## trigonal bismuth telluride iodide (P3m1)
DFT-r2SCAN results
low-frequency dielectric constant: 24.9

## siderite (ferrous carbonate)
revPBE results
low-frequency dielectric constant: 11.6
experimental value: static permittivity 6.78 (siderite, average value, mineral powder)

## spinel Mn ferrite
PBE0 results
low-frequency dielectric constant: 18.2
experimental value: static permittivity 9.3 (polycrystal, 298 K)

## β-GaS (P63/mmc)
DFT-r2SCAN results
low-frequency dielectric constant: 7.7
experimental value: static permittivity 8.63 (average over crystal directions)

## orthorhombic indium(I) bromide (Cmcm)
DFT-HSE06 results
low-frequency dielectric constant: 44.0
experimental value: static permittivity 34.7

## trigonal manganese niobium oxide (Mn₄Nb₂O₉) (P-3c1)
DFT (LDA) results
low-frequency dielectric constant: 28.8
experimental value: static permittivity 16 (ordered corundum-type, ceramic, at microwave frequencies)

## CuB2O4 (I-42d)
HSEsol results
low-frequency dielectric constant: 5.7
experimental value: static permittivity 5.3 (tetragonal, ceramic, 293 K, terahertz time domain spectroscopy)

## trigonal barium nickel tantalate (P-3m1)
revPBE+D3 results
low-frequency dielectric constant: 28.4
experimental value: static permittivity 23 (ceramic, at 7 GHz)

## monoclinic Ba₂ZnSi₂O₇ (C2/c)
B3LYP results
low-frequency dielectric constant: 9.5
experimental value: static permittivity 8.09 (polycrystal, microwave measurement at 12.5 GHz)

## zinc-blende silver(I) iodide
RPBE results
low-frequency dielectric constant: 8.3
experimental value: static permittivity 7 (zinc blende)

## gadolinium aluminate perovskite
revPBE+D3 results
low-frequency dielectric constant: 19.9
experimental value: static permittivity 18.4 (ceramic, at 10 GHz)

## ferroelectric LN
r2SCANh results
low-frequency dielectric constant: 33.8
experimental value: static permittivity 28 (single crystal, along polar axis)